Simulation summary

NiCoRu [I4mm, No. 107] | PET-OMat-S (machine-learned potential) | second-order elastic constant C44: 160.9 GPa | ν (Hill average): 0.252 | longitudinal acoustic velocity (polycrystalline average): 5.719 km/s | polycrystalline shear wave velocity: 3.294 km/s | elastic Debye temperature θ_D: 478.7 K
chalcopyrite lithium thioindate [I-42d, No. 122] | HSE06@PBE | calculated minimum direct band gap: 3.069 eV [experiment: LiInS2 (orthorhombic, Pna21): band gap = 3.57 eV (direct)]
dicopper tin trisulfide (Cu2SnS3) [Cm, No. 8], Imm2 order | LAK (remark: doubtful: it includes the strain energy of another functional's geometry) | total energy with respect to the Cc-ordered phase: 0.132 meV per atom
zirconium silicate (ZrSiO4) [P4/nbm, No. 125] | r2SCAN meta-GGA (remark: doubtful) | electron band mass: 2.07 m_0
ZnMgO2 [I4_1/amd, No. 141] | GGA-PBEsol (remark: without LO-TO splitting) | highest optical phonon frequency at Γ: 493 1/cm
InGeSbTe4 [I-4m2, No. 119], at 2 GPa | r2SCAN meta-GGA | density of states within about 0.2 eV of the Fermi energy: 0.304 states/eV per atom
AuLiI4 [P2_1/c, No. 14], +1.5% biaxial strain in the (001) plane | LAK | orientationally averaged effective hole mass (harmonic average): 0.891 m_0
RhCuAl4 [I422], -2% uniaxial strain along [001] | BLYP (remark: doubtful: the k-mesh, or the interpolation on it, may be too coarse) | density of states within about 0.2 eV of the Fermi energy: 0.365 states/eV per atom
PbSi5C5Sn [P3m1, No. 156] | SevenNet-l3i5 (machine-learned potential) | ΔE_f: 0.20 eV/atom
δ-WN [P-6m2], +0.75% uniaxial strain along [11-20] | GGA-PBE | lowest optical-branch frequency at the BZ center (negative for an imaginary mode): 446.2 1/cm
SnCSi6 [P-42m, No. 111] | SevenNet-l3i5 (machine-learned potential) | volume per atom: 19.0 Å^3/atom
Pt2TiS2Se4, two-dimensional structure, +1% uniaxial strain along a shortest lattice vector | r2SCAN meta-GGA | resulting in-plane strain in the transverse direction: -0.247 %
Zn4Se3O [Cm, No. 8], on the lattice of Zn4S3O | WC | calculated band gap: 0.17 eV
Pb2Ge3C5 [C2, No. 5] | MACE-MPA-0 (machine-learned potential) | modulus of rigidity (Hill average): 72.52 GPa | VRH Young's modulus: 192.0 GPa
tantalum monoxide (TaO) [Pm-3m, No. 221] | GGA-PBEsol | density of states within about 0.2 eV of the Fermi energy: 0.297 states/eV per atom | modulus of rigidity (Hill average): 181.4 GPa | VRH Young's modulus: 448.7 GPa | second-order elastic constant C11: 621.5 GPa | second-order elastic constant C12: 115.4 GPa | second-order elastic constant C44: 144.8 GPa
RbScO2 [P63/mmc], -3% biaxial strain in the (0001) plane | r2SCAN meta-GGA | volume per atom: 13.9 Å^3/atom [experiment: unstrained RbScO2 (P63/mmc): volume = 14.63 Å³/atom (diffraction)]
InSc2Y3N6 [P2/m, No. 10], +0.75% uniaxial strain along [100] | PET-OMat-S+D3(BJ) (machine-learned potential) | volume per atom: 13.1 Å^3/atom
Pt10LaNa [P6/mmm, No. 191] | PET-OMat-S (machine-learned potential) | volume per atom: 18.7 Å^3/atom
spinel Rh2MgO4, +1% biaxial strain in the (111) plane | GGA-PBEsol | lattice constant a: 8.551 Å | D_calc: 6.252 g/cm3 | average distance from each atom to its closest neighbor: 2.023 Å | min. Mg–1NN distance: 2.005 Å | maximum distance from Mg to its first-shell neighbors: 2.020 Å | out-of-plane strain ε_⊥ for the (111) orientation: -1.076 % [experiment: unstrained Rh2MgO4 (spinel, Fd-3m): a = 8.5 Å (polycrystal)]
EuBa3Si8 [Cmmm, No. 65] | GGA-PBEsol | volume per atom: 23.4 Å^3/atom
ferroelectric lithium niobate [R3c, No. 161], -2% uniaxial strain along [11-20] | GGA-PBEsol | calculated minimum direct band gap: 3.446 eV [experiment: unstrained LiNbO3 (R3c): smallest direct gap = 4.12 eV (optical absorption)]
MgCdZn2Se4 [P3m1] | revPBE+D3(BJ) | orientationally averaged effective hole mass (harmonic average): 0.424 m_0
wurtzite SiGe [P63mc] | GGA-PBEsol | longitudinal acoustic velocity (polycrystalline average): 6.323 km/s | polycrystalline shear wave velocity: 3.806 km/s | elastic Debye temperature θ_D: 452.8 K
AlIn2P3 [P3m1, No. 156], +2% biaxial strain in the (11-20) plane | GGA-PBE | volume per atom: 25.2 Å^3/atom
GeSi5C6 [P3m1, No. 156], on the lattice of SnSi5C6 | HSE06@PBE | calculated minimum direct band gap: 4.125 eV
WMoSe2Te2 [P-6m2] | MACE-MPA-0+D3(BJ) (machine-learned potential) | volume per atom: 22.4 Å^3/atom
AlFe2Bi3O9 [Cmmm, No. 65] | DFT-LDA | density of states within about 0.4 eV of the Fermi energy: 0.341 states/eV per atom | near-E_F spin polarization: -51.47 % | largest on-site spin moment: 2.900 μ_B
Zr2SrBaO6 [Fm-3m, No. 225], at 8 GPa | vdW-DF | electron band mass: 0.48 m_0
FeMnBi2O6 [R3, No. 146] | SevenNet-l3i5 (machine-learned potential) (remark: without LO-TO splitting) | highest optical phonon frequency at Γ: 479 1/cm
CdMg4O5 [I-4m2], +0.8% biaxial strain in the (001) plane | GGA-PBEsol | ΔE vs. the undeformed cell: 0.424 meV per atom | half-trace of the in-plane stress tensor (compression negative): 0.571 GPa
CuZr2 [I4/mmm] | GGA-PBE | volume per atom: 19.5 Å^3/atom [experiment: volume = 19.33 Å³/atom (diffraction)]
rock-salt tin monophosphide, -1.5% uniaxial strain along [001] | GGA-PBEsol | D_calc: 5.980 g/cm3 | average distance from each atom to its closest neighbor: 2.717 Å | min. Sn–1NN distance: 2.717 Å | maximum distance from Sn to its first-shell neighbors: 2.766 Å | average lateral strain: 0.275 % [experiment: SnP (NaCl type, Fm-3m): density = 5.86 g/cm³ (high-pressure phase quenched to ambient, powder X-ray diffraction)]